{"compound": "Bi4Sb2Se9", "space_group": "#12", "method": "N12-SX", "calculated band gap [eV]": 0.91}
{"compound": "Au3CuIn", "space_group": "Pmmn", "method": "HISS", "calculated band gap [eV]": 0.00}
{"compound": "ordered HgS0.5Se0.5", "space_group": "#122", "method": "WC", "calculated band gap [eV]": 0.00}
{"compound": "titanium monoarsenide (TiAs)", "space_group": "#198", "system": "(001) surface, 7.5 Å film", "observed": "bulk TiAs (P63/mmc): band gap 0 eV (metallic, no gap)", "method": "HSE06", "calculated band gap [eV]": 0.00}
{"compound": "KAcSeTe(11-20) slab", "space_group": "#160", "system": "7.0 Å film", "method": "HSE12", "calculated band gap [eV]": 2.49}
{"compound": "Hf4FeZn", "space_group": "#123", "method": "PBEsol", "calculated band gap [eV]": 0.00}
{"compound": "ordered Cd0.5Zn0.5Se0.5Te0.5(010) slab", "space_group": "#9", "system": "12.9 Å film", "method": "HISS", "calculated band gap [eV]": 2.57}
{"compound": "Cd2HgTe3", "space_group": "Imm2", "system": "(010) surface, 13.8 Å film", "method": "HSE12", "calculated band gap [eV]": 1.77}
{"compound": "La2Pt3PdSn2(11-20) slab", "space_group": "#156", "system": "6.9 Å film", "method": "HSE06", "calculated band gap [eV]": 0.00}
{"compound": "Nb5Al", "space_group": "#65", "method": "HSEsol", "calculated band gap [eV]": 0.00}
{"compound": "Mg5Y", "space_group": "#155", "method": "HSE06", "calculated band gap [eV]": 0.00}
{"compound": "KRh2As2", "space_group": "#139", "method": "HSE06", "calculated band gap [eV]": 0.00}